Computed values

When cubic Y6InBiCO (F-43m) is calculated with r²SCAN, the volume is 23 A^3/atom.
When MgPtSi (F-43m) is calculated with PBEsol+SOC, the volume is 17 A^3/atom.
We ran HSE on Zr2InSn (P4/mmm) and found that its volume is 22 A^3/atom.
We ran PET-MAD-S 1.6 (machine-learned potential) on tetragonal W5GeSi4 (P4/mmm) and found that its volume is 14 A^3/atom.
We ran HSE on CdTl4P4S (R3m) (at 0.5 GPa) and found that its volume is 27 A^3/atom.
When B8 AlAs is calculated with GFN1-xTB (tight binding) (remark: doubtful: it relaxed to a cell whose proportions differ from the given one's by over 8%), the volume is 17 A^3/atom. As measured, AlAs (F-43m) has a volume of 22.67 Å³/atom (diffraction).
When tetragonal Ni4PtAl5 (P4/mmm) is calculated with r2SCAN-L, the volume is 12 A^3/atom.
When trigonal Hf2Ru (P-3m1) is calculated with SevenNet-l3i5 (machine-learned potential), the volume is 19 A^3/atom.